Simulation summary

HInO2 (Pmn21), +3% uniaxial strain along [001] by HSE06@PBE => theoretical smallest direct gap 3.400 eV; vs measured: HInO2 (Pmn21): optical gap = 3.7 eV (at an unstated temperature, by diffuse reflectance, on a powder)
LiNbO3-type magnesium metastannate by GW (G₀W₀@PBE) => theoretical smallest direct gap 4.239 eV
wurtzite gallium mononitride, at p = 3 GPa by GW (G₀W₀@PBE) => theoretical smallest direct gap 2.972 eV; vs measured: GaN (2H, P63mc) at ambient pressure: band gap = 3.39 eV (direct)
B20 ruthenium monosilicide by HSE06@PBE => theoretical smallest direct gap 0.487 eV; vs measured: band gap = 0.31 eV (activated resistivity)
PbGe2SiO8 (P3) by r2SCAN => theoretical smallest direct gap 2.218 eV
zircon-type LuPO4 (I41/amd) by r2SCAN+rVV10 => theoretical smallest direct gap 6.910 eV; vs measured: band gap = 8.3 eV
SnCdCe2O6 (R3) by r2SCAN => theoretical smallest direct gap 0.733 eV
In4SeS3 (P1) by LDA => theoretical smallest direct gap 1.363 eV